DFT results

Within hybrid DFT (HSE06), La3Bi5O12 (I-43m) is found to have an ion-clamped dielectric constant of 4.46, a real part of the refractive index of 2.11, a refractive index anisotropy (Δn) of 0.000, a reflectance R (hν < E_g) of 0.128 and an electronic dipole polarizability of 46.8 Å³ per formula unit. ZnMg2F6 (#58) was studied in DFT (r2SCAN), where its ion-clamped dielectric constant equals 2.05, its ionic part of the relative permittivity equals 3.16, its real part of the refractive index equals 1.43, its refractive index anisotropy (Δn) equals 0.040, its reflectance R (hν < E_g) equals 0.032 and its electronic dipole polarizability equals 6.41 Å³ per formula unit. Within hybrid DFT (HSE06), YBiO4 (P2/c) is found to have an ion-clamped dielectric constant of 4.92, a real part of the refractive index of 2.22, a refractive index anisotropy (Δn) of 0.088, a reflectance R (hν < E_g) of 0.143 and an electronic dipole polarizability of 10.7 Å³ per formula unit. VBr2 (#164) was studied in hybrid DFT (HSE06), where its ion-clamped dielectric constant equals 3.79, its real part of the refractive index equals 1.95, its refractive index anisotropy (Δn) equals 0.192, its reflectance R (hν < E_g) equals 0.103 and its electronic dipole polarizability equals 8.83 Å³ per formula unit. When Ge3N4 (Fd-3m) is measured, the refractive index is 2.4 (Brillouin scattering combined with laser ultrasonics). Within DFT (r2SCAN), phenacite-type Ge3N4 is found to have an ion-clamped dielectric constant of 4.77, an ionic part of the relative permittivity of 4.55, a real part of the refractive index of 2.18, a refractive index anisotropy (Δn) of 0.032, a reflectance R (hν < E_g) of 0.138 and an electronic dipole polarizability of 11.5 Å³ per formula unit. Within r2SCAN+U and HSE06, MnSr3Si2O8 (#164) (remark: has imaginary modes) is found to have an ion-clamped dielectric constant of 3.10, a real part of the refractive index of 1.76, a refractive index anisotropy (Δn) of 0.046, a reflectance R (hν < E_g) of 0.076, an electronic dipole polarizability of 18.1 Å³ per formula unit and an ω_LO,max of 1120 1/cm. Within hybrid DFT (HSE06), Ba3P3N7 (#13) is found to have an ion-clamped dielectric constant of 4.39, a real part of the refractive index of 2.09, a refractive index anisotropy (Δn) of 0.068, a reflectance R (hν < E_g) of 0.125 and an electronic dipole polarizability of 24.8 Å³ per formula unit. CaNbSi2O7 (C2) was studied in hybrid DFT (HSE06), where its ion-clamped dielectric constant equals 3.26, its real part of the refractive index equals 1.81, its refractive index anisotropy (Δn) equals 0.031, its reflectance R (hν < E_g) equals 0.082 and its electronic dipole polarizability equals 13.7 Å³ per formula unit. SeS (#1) was studied in r2SCAN and r2SCAN+rVV10, where its ion-clamped dielectric constant equals 7.31, its ionic part of the relative permittivity equals 0.49, its real part of the refractive index equals 2.70, its refractive index anisotropy (Δn) equals 0.860, its reflectance R (hν < E_g) equals 0.212 and its electronic dipole polarizability equals 8.32 Å³ per formula unit. NiUO4 (Imma) was studied in hybrid DFT (HSE06), where its ion-clamped dielectric constant equals 5.06, its real part of the refractive index equals 2.25, its refractive index anisotropy (Δn) equals 0.330, its reflectance R (hν < E_g) equals 0.148 and its electronic dipole polarizability equals 9.98 Å³ per formula unit. Within r2SCAN and r2SCAN+rVV10, AgLaSr2Se4 (#10) (remark: has imaginary modes) is found to have an ion-clamped dielectric constant of 5.96, a real part of the refractive index of 2.44, a refractive index anisotropy (Δn) of 0.049, a reflectance R (hν < E_g) of 0.175, an electronic dipole polarizability of 33.8 Å³ per formula unit and an ω_LO,max of 211 1/cm. Within r2SCAN and PBEsol, Gd3ONTe2 (Pnma) is found to have an ion-clamped dielectric constant of 9.12, an ionic part of the relative permittivity of 11.7, a real part of the refractive index of 3.02, a refractive index anisotropy (Δn) of 0.231, a reflectance R (hν < E_g) of 0.253 and an electronic dipole polarizability of 29.3 Å³ per formula unit. Within DFT (r2SCAN), Sc6Ca2SrO12 (#147) (remark: has imaginary modes) is found to have an ion-clamped dielectric constant of 4.20, a real part of the refractive index of 2.05, a refractive index anisotropy (Δn) of 0.047, a reflectance R (hν < E_g) of 0.118, an electronic dipole polarizability of 31.3 Å³ per formula unit and an ω_LO,max of 676 1/cm. Within hybrid DFT (HSE06), TmCuB5O10 (Ibam) is found to have an ion-clamped dielectric constant of 2.97, a real part of the refractive index of 1.72, a refractive index anisotropy (Δn) of 0.133, a reflectance R (hν < E_g) of 0.071 and an electronic dipole polarizability of 15.6 Å³ per formula unit. WCoCa2O6 (#146) was studied in r2SCAN+U and HSE06, where its ion-clamped dielectric constant equals 4.38, its ionic part of the relative permittivity equals 21.7, its real part of the refractive index equals 2.09, its refractive index anisotropy (Δn) equals 0.028, its reflectance R (hν < E_g) equals 0.125 and its electronic dipole polarizability equals 15.0 Å³ per formula unit. KMgPO4·6H2O (Pmn21) was studied in r2SCAN and r2SCAN+rVV10 (remark: has imaginary modes), where its ion-clamped dielectric constant equals 2.23, its real part of the refractive index equals 1.49, its refractive index anisotropy (Δn) equals 0.006, its reflectance R (hν < E_g) equals 0.039, its electronic dipole polarizability equals 15.9 Å³ per formula unit and its ω_LO,max equals 3527 1/cm. RuSrF6 (#2) was studied in hybrid DFT (HSE06), where its ion-clamped dielectric constant equals 2.61, its real part of the refractive index equals 1.62, its refractive index anisotropy (Δn) equals 0.073, its reflectance R (hν < E_g) equals 0.056 and its electronic dipole polarizability equals 8.58 Å³ per formula unit. Al2GaInO6 (#15) was studied in hybrid DFT (HSE06), where its ion-clamped dielectric constant equals 3.21, its real part of the refractive index equals 1.79, its refractive index anisotropy (Δn) equals 0.102, its reflectance R (hν < E_g) equals 0.080 and its electronic dipole polarizability equals 11.7 Å³ per formula unit. TlDySe2 (R-3m) was studied in r2SCAN and r2SCAN+rVV10, where its ion-clamped dielectric constant equals 7.47, its ionic part of the relative permittivity equals 13.5, its real part of the refractive index equals 2.73, its refractive index anisotropy (Δn) equals 0.125, its reflectance R (hν < E_g) equals 0.216 and its electronic dipole polarizability equals 18.5 Å³ per formula unit. Within hybrid DFT (HSE06), Ag2GeO2F2 (#12) is found to have an ion-clamped dielectric constant of 3.81, a real part of the refractive index of 1.95, a refractive index anisotropy (Δn) of 0.092, a reflectance R (hν < E_g) of 0.104 and an electronic dipole polarizability of 9.82 Å³ per formula unit. BaLaMnSnO6 (Cm) was studied in r2SCAN+U and HSE06 (remark: has imaginary modes), where its ion-clamped dielectric constant equals 4.66, its real part of the refractive index equals 2.16, its refractive index anisotropy (Δn) equals 0.119, its reflectance R (hν < E_g) equals 0.134, its electronic dipole polarizability equals 17.5 Å³ per formula unit and its ω_LO,max equals 715 1/cm. Nb2AgLaO7 (#119) was studied in DFT (r2SCAN), where its ion-clamped dielectric constant equals 4.73, its ionic part of the relative permittivity equals 64.5, its real part of the refractive index equals 2.18, its refractive index anisotropy (Δn) equals 0.012, its reflectance R (hν < E_g) equals 0.137 and its electronic dipole polarizability equals 21.5 Å³ per formula unit. NiGa2O4 (Imma) was studied in r2SCAN+U and HSE06, where its ion-clamped dielectric constant equals 3.90, its ionic part of the relative permittivity equals 6.00, its real part of the refractive index equals 1.97, its refractive index anisotropy (Δn) equals 0.016, its reflectance R (hν < E_g) equals 0.107 and its electronic dipole polarizability equals 8.28 Å³ per formula unit. Rb3V2Br9 (P63/mmc) was studied in hybrid DFT (HSE06), where its ion-clamped dielectric constant equals 3.45, its real part of the refractive index equals 1.86, its refractive index anisotropy (Δn) equals 0.010, its reflectance R (hν < E_g) equals 0.090 and its electronic dipole polarizability equals 46.3 Å³ per formula unit.